| compound | space group | system | functional | remark | result | measured |
|---|---|---|---|---|---|---|
| B2 IrAl | - | - | DFT-HSE06 | - | N(E) within ~0.4 eV of EF 0.178 states/eV per atom | - |
| Cu4 Ni1 Pt4(001) | I4/mmm, tetragonal | 5.5-Å-thick slab | DFT (LDA) | - | N(E) within ~0.2 eV of EF 1.255 states/eV per atom; near-EF spin polarization -11.74 %; largest on-site spin moment 0.922 μB | - |
| Hf6TiC5N2 | Cm | neutral N vacancy (next to 6 Hf), 42-atom cell, from the pure elements | DFT-HSE06 | doubtful: it includes the strain energy of another functional's geometry | formation energy 3.32 eV | - |
| In7GaAsSb7 | P1 | neutral In vacancy (site 5 of 7), 48-atom cell | DFT-r2SCAN | doubtful: the moment doesn't fit the electron count, so bands are partly filled on this k-mesh | net magnetic moment of the simulation cell (spin only) 0.624 μB; largest on-site spin moment 0.060 μB | - |
| 2H beta-GaSe | - | Be-for-Ga substitution (BeGa), 1/16 substitution | rev-vdW-DF2 | - | theoretical largest gap near EF 0.484 eV; theoretical E_LUMO − E_HOMO 0.000 eV | undoped GaSe (P63/mmc): band gap 2.01 eV (295 K, photoluminescence peak) |
| I12 Ru1 Y7 | R3̄, rhombohedral | - | DFT-r2SCAN | - | N(E) within ~0.4 eV of EF 0.418 states/eV per atom; near-EF spin polarization -23.43 %; largest on-site spin moment 0.085 μB | - |
| Fe1 Na2 Se2 | Ibam, orthorhombic | neutral Se vacancy (VSe), supercell size: 30 atoms | HISS | not the ground state; doubtful: the cells may differ in a second way, such as a distortion that only some of them made, so their differences needn't come from the stated change | theoretical largest gap near EF 1.156 eV; theoretical E_LUMO − E_HOMO 1.156 eV | - |
| Hf2NbGe | P4/mmm | - | MACE-MPA-0 (machine-learned potential) | - | mean atomic volume 19.0 Å³/atom | - |
| Al2 Ba1 Pt1(001) | Cmcm, orthorhombic | 14.6-Å-thick slab | DFT-r2SCAN | - | vacuum work function 3.33 eV | - |
| In1 La2(001) | Pnma, orthorhombic | 19.5-Å-thick slab | DFT-r2SCAN | doubtful: it includes the strain energy of another functional's geometry | surface energy 0.92 J m-2 | - |
| Ba3 Ga4 Si2(110) | C2/m, monoclinic | 12.1-Å-thick slab | DFT-HSE06 | - | N(E) within ~0.2 eV of EF 0.389 states/eV per atom | - |
| Au1 C2 K1(110) | P4/mmm, tetragonal | 14.9-Å-thick slab | DFT-PBEsol | - | theoretical VBM–CBM gap 1.73 eV | - |
| Ba6 Pt1 S5(010) | C2/m, monoclinic | 6.7-Å-thick slab | DFT-HSE06 | - | theoretical VBM–CBM gap 1.69 eV | - |
| InAl4As2Sb3 | Cm | - | optB88-vdW | - | average electron effective mass 0.08 m_e | - |
| Ba1 Ca6 Se8 Sr1 | Imm2, orthorhombic | - | DFT (LDA) | doubtful: it includes the strain energy of another functional's geometry | enthalpy of formation -2.15 eV atom⁻¹ | - |
| Sc2Rh4Pt2B | I4/mmm | - | DFT-HSE06 | - | theoretical VBM–CBM gap 0.00 eV | - |
| Bi2 Ca1 Li2 Na2(112̄0) | R3̄m, rhombohedral | 7.4-Å-thick slab | DFT-HSE06 | - | theoretical VBM–CBM gap 0.94 eV | - |
| Pb5Sn3Te8 | Cmmm | neutral Sn vacancy (site 2 of 2), 32-atom cell, from the pure elements | optB88-vdW | doubtful: it includes the strain energy of another functional's geometry | formation energy 1.67 eV | - |
| As2 Co4 Hf1(100) | P4₂/mnm, tetragonal | 3.5-Å-thick slab | DFT-HSE06 | - | theoretical VBM–CBM gap 0.00 eV | - |
| RuIr2Co | I4/mmm | (100) surface, 3.7 Å film | BLYP | - | N(E) within ~0.2 eV of EF 1.864 states/eV per atom; near-EF spin polarization -11.36 %; largest on-site spin moment 1.233 μB | - |
| γ-TaNO | - | Ir-for-Ta substitution (IrTa) (next to 3 N and 3 O), 1/12 substitution | DFT (LDA) | doubtful | theoretical largest gap near EF 1.028 eV | undoped TaNO (C2/m): optical gap 2.15 eV (roughly, at an unstated temperature) |
| Ag4 Hf1 Sc1(101) | P4/mmm, tetragonal | 13.0-Å-thick slab | LDA (VWN) | - | N(E) within ~0.2 eV of EF 0.827 states/eV per atom | - |
| Ti5Ta2Nb | Fmm2 | neutral Ti vacancy (site 1 of 3), 32-atom cell | DFT-PBEsol | - | N(E) within ~0.4 eV of EF 1.517 states/eV per atom | - |
| Ge3 Mo4 Si1 Zr4 | Pm, monoclinic | - | DFT-HSE06 | doubtful: it includes the strain energy of another functional's geometry | enthalpy of formation -0.72 eV atom⁻¹ | - |
| Al2 Hg1 Po4 | I4̄, tetragonal | - | DFT (LDA) | - | theoretical largest gap near EF 0.277 eV; theoretical E_LUMO − E_HOMO 0.277 eV | - |
| Ir1 La1 Sn3 | - | (100) film, ≈10-Å-thick layer with the outermost Sn substituted by Ge, indices in the ordered crystal's lattice basis | DFT-r2SCAN | - | N(E) within ~0.2 eV of EF 0.498 states/eV per atom | - |
| Ta1 Ti3 W4(100) | Cmm2, orthorhombic | 7.9-Å-thick slab | DFT-r2SCAN | - | average nearest-neighbor distance 2.617 Å; distance between the top and bottom atomic planes of the slab 6.377 Å; minimum nearest-neighbour distance 2.467 Å | - |
| Sc4Ru3Si | - | (110) film, about 9 Å thick (on the ordered crystal's own axes) | DFT-r2SCAN | - | vacuum work function 4.20 eV | - |
| Bi1 Mg1 O3 | R3, rhombohedral | Be-for-Mg substitution (BeMg) (site 1 of 2), 1/8 substitution | DFT-HSE06 | - | theoretical largest gap near EF 1.928 eV; theoretical E_LUMO − E_HOMO 1.928 eV | - |
| Ca1 Pt3 Sc2(101) | P4/mmm, tetragonal | 12.4-Å-thick slab | PET-MAD-S 1.6 (machine-learned potential) | - | surface energy 1.61 J m-2 | - |
| HfS3 | P21/m | Si substituting for S (site 3 of 3), 1 in 24 | r2SCAN+rVV10 | - | net magnetic moment of the simulation cell (spin only) 2 μB; largest on-site spin moment 0.618 μB | - |
| Hf1 In2 Nb3 | P1, triclinic | - | DFT-r2SCAN | - | mean separation ⟨d⟩ between hafnium and its 10 closest neighbors 3.008 Å | - |